Crystal  Space group  System  Theory  Remark  Result
Ba3Cd2As2S2  R-3m  -  r²SCAN+rVV10  -  magnetization M 0.0 Bohr magnetons per atom
RbZnP (rubidium zinc phosphide)  P6$_3$/mmc, #194  -  HSE06  -  calculated E$_g$^dir 1.42 eV; calculated E$_g$^SOC 1.40 eV
Rb$_2$Ge$_2$O$_3$  I2$_1$3, #199  -  r²SCAN  -  ρ 4.25 g/cc; energy relative to competing phases 54 meV/atom; cohesive energy E$_c$ 4.11 eV per atom
Ba15Sc16Ir4O45  C2/m  -  HSEsol  -  calculated E$_g$^SOC 2.95 eV; ρ 6.47 g/cc; energy relative to competing phases 28 meV/atom
Ba2NbVC2N2  Pmma  -  r²SCAN  -  average volume per atom 17 A^3/atom
PbAl2O4  Amm2  -  r²SCAN  -  formation energy from the elements -2.7 eV per atom
Li2H4TeO6  C2/c  -  r²SCAN+D4  -  formation energy from the elements -1.4 eV per atom
silver cyanide  R3m, #160  (11$\bar{2}$0) slab  r²SCAN+rVV10  -  valence band maximum below the vacuum level 6.3 eV
Co-Ni compound Co$_{17}$Ni$_{12}$  I$\bar{4}$3m, #217  (110) slab  r²SCAN  -  DFT-r2SCAN adsorption energy of atomic oxygen -0.81 eV; DFT-r2SCAN adsorption energy of atomic carbon 2.09 eV; r2SCAN-calculated ΔΔE_ads(C − O) 2.90 eV
NaCu$_5$V$_2$O$_{12}$ (sodium copper vanadium oxide)  Pn$\bar{3}$, #201  (111) slab  r²SCAN  -  surface formation energy 0.9 J m⁻²
B$_7$O$_2$N$_5$F$_2$  P2$_1$, #4  -  r²SCAN+rVV10  -  average volume per atom 10 A^3/atom
MoCd$_7$As$_{16}$ (molybdenum cadmium arsenide)  I222, #23  (211) slab  r²SCAN  may be polar  surface formation energy 0.4 J m⁻²
KW$_{19}$N$_{30}$ (potassium tungsten nitride)  P$\bar{6}$, #174  point defect H$_{\mathrm{i}}$  r²SCAN  -  binding energy E$_b$ of one inserted H atom 1.63 eV; change in cell volume induced by one extra hydrogen atom -0.4 Å^3; change in total magnetization of the cell upon insertion of one H atom 0.00 μB
Cs2GeTeSe2  C2/m  -  r²SCAN+rVV10  -  ρ 4.42 g/cc; energy relative to competing phases 13 meV/atom; cohesive energy E$_c$ 3.23 eV per atom
Ba2WO2N2  C2/m  (001) surface  HSE06, with the vacuum from r²SCAN  -  electron affinity (EA) from the HSE06 hybrid functional 1.44 eV; HSE06 ionization potential of the most stable surface 5.11 eV
RbHf$_5$Zr$_2$N$_8$ (rubidium hafnium zirconium nitride)  P$\bar{6}$m2, #187  -  r²SCAN  -  ρ 10.36 g/cc; energy relative to competing phases 30 meV/atom; cohesive energy E$_c$ 6.92 eV per atom; density of states at the Fermi level 0.17 per eV per atom
Y$_2$HfN$_3$ (yttrium hafnium nitride)  P6$_3$/mmc, #194  -  r²SCAN  -  formation energy from the elements -1.9 eV per atom
ScNiB$_4$ (scandium nickel boride)  Cmmm, #65  pH: 7  a Pourbaix diagram (r²SCAN, with tabulated energies of ions and oxides)  -  energy above the Pourbaix hull at pH = 7 and E = 0 V 2.37 eV per atom; fraction of atoms, not counting oxygen and hydrogen, that pass into solution or the gas phase at pH 7 and a potential of 0 V 67 %; volume of oxygen-bearing solid decomposition products relative to the original volume at 0 V and pH 7 0.6
SrMgCdP$_2$ (strontium magnesium cadmium phosphide)  P2$_1$/m, #11  (001) slab  PBEsol  -  surface formation energy 0.7 J m⁻²
NdPaO$_4$ (neodymium protactinium oxide)  I4$_1$/amd, #141  -  r²SCAN  -  modulus of elasticity in shear 72 GPa; Young's modulus 193 GPa
In3GaSb4  P-43m  -  the study of doping limits (r²SCAN+rVV10, against HSE06's band edges)  -  n-type doping limit (E$_{CBM}$ − E$_F$) -0.60 eV; E$_{pin}$(p-type) − E$_{VBM}$ -0.64 eV
YAl3Te6  P2/m  -  r²SCAN+rVV10  -  modulus of elasticity in shear 14 GPa; Young's modulus 37 GPa
ScNi$_4$P$_3$ (scandium nickel phosphide)  P4/mmm, #123  -  r²SCAN  -  formation energy from the elements -0.8 eV per atom
MgCr$_3$N$_4$ (magnesium chromium nitride)  Cmmm, #65  -  r²SCAN  -  largest atom-resolved magnetic moment 2.28 μB; saturation magnetisation μ_0M_s 0.00 T; magnitude of the spin polarisation P at the Fermi energy 0.00 %; FM stabilisation energy against the most favourable competing order -144 meV per magnetic atom